With r2SCAN, we obtain for PaU2Sb2N3 (P4/nmm) (remark: the magnetic order is undecided) a largest atomic moment of 1.55 μB, a magnetisation of 0.29 T, a size of the spin polarisation at Fermi level of 89 % and a lead of parallel spins over the best other order of 2 meV per magnetic atom. With r2SCAN+rVV10, we obtain for FeTa₄Te₄ (Cccm) a largest atomic moment of 1.42 μB, a magnetisation of 0.00 T and a size of the spin polarisation at Fermi level of 0.0 %. Calculations on UHfTc₂ (Fm3̄m) with PBE yield a largest atomic moment of 1.22 μB, a magnetisation of 0.21 T, a size of the spin polarisation at Fermi level of 71 % and a lead of parallel spins over the best other order of 4 meV per magnetic atom. With r2SCAN, we obtain for NaNi₃GaO₅ (R3m) (remark: the magnetic order is undecided) a largest atomic moment of 1.56 μB, a magnetisation of 0.24 T, a size of the spin polarisation at Fermi level of 90 % and a lead of parallel spins over the best other order of -73 meV per magnetic atom. With PBE, we obtain for AgRuF₇ (Imma) a largest atomic moment of 1.43 μB, a magnetisation of 0.00 T, a size of the spin polarisation at Fermi level of 0.0 % and a lead of parallel spins over the best other order of -14 meV per magnetic atom. With r2SCAN, we obtain for TiFe5Si2 (P4/mmm) (remark: the magnetic order is undecided) a largest atomic moment of 2.86 μB, a magnetisation of 0.54 T, a size of the spin polarisation at Fermi level of 75 % and a lead of parallel spins over the best other order of -1.4 meV per magnetic atom. Calculations on BaGdCuO₂(BO₃) (P4bm) with r2SCAN yield a largest atomic moment of 6.90 μB, a magnetisation of 0.00 T and a lead of parallel spins over the best other order of -39 meV per magnetic atom. With PBE, we obtain for Gd₃ScS₆ (Pmn2₁) a largest atomic moment of 6.89 μB, a magnetisation of 0.38 T and a lead of parallel spins over the best other order of -5 meV per magnetic atom. Calculations on BaCdV₂O₆ (Fm3̄m) with r2SCAN yield a largest atomic moment of 0.83 μB, a magnetisation of 0.20 T, a size of the spin polarisation at Fermi level of 94 % and a lead of parallel spins over the best other order of 18 meV per magnetic atom. Calculations on Sr₄Mn₂Cr₂O₁₁ (I4mm) with r2SCAN yield a largest atomic moment of 2.94 μB, a magnetisation of 0.34 T, a size of the spin polarisation at Fermi level of 29 % and a lead of parallel spins over the best other order of -74 meV per magnetic atom. With r2SCAN+U, we obtain for Mn2OF2 (Pna21) a largest atomic moment of 4.14 μB, a magnetisation of 0.00 T and a lead of parallel spins over the best other order of -77 meV per magnetic atom. With r2SCAN, we obtain for CsCu₂F₆ (I4₁/amd) a largest atomic moment of 0.98 μB, a magnetisation of 0.00 T, a size of the spin polarisation at Fermi level of 0.0 % and a lead of parallel spins over the best other order of -41.6 meV per magnetic atom. Calculations on Cs₂MgNiCl₆ (P3̄m1) with r2SCAN+rVV10 yield a largest atomic moment of 1.60 μB, a magnetisation of 0.00 T and a lead of parallel spins over the best other order of -1 meV per magnetic atom. Calculations on YMn₂Ge₂ (I4/mmm) with PBEsol yield a largest atomic moment of 2.01 μB, a magnetisation of 0.00 T, a size of the spin polarisation at Fermi level of 0.0 % and a lead of parallel spins over the best other order of -16 meV per magnetic atom. Experimentally, it has an ordered moment of 2.23 μB (for Mn, 2 K, neutron powder diffraction). With r2SCAN, we obtain for Cs2CrVF6 (I4/mmm) a largest atomic moment of 3.07 μB, a magnetisation of 0.00 T and a lead of parallel spins over the best other order of -27 meV per magnetic atom. Calculations on Ba₃Mn₂Ni₄P₆ (I4/mmm) with r2SCAN yield a largest atomic moment of 3.62 μB, a magnetisation of 0.00 T, a size of the spin polarisation at Fermi level of 0.0 % and a lead of parallel spins over the best other order of -510 meV per magnetic atom.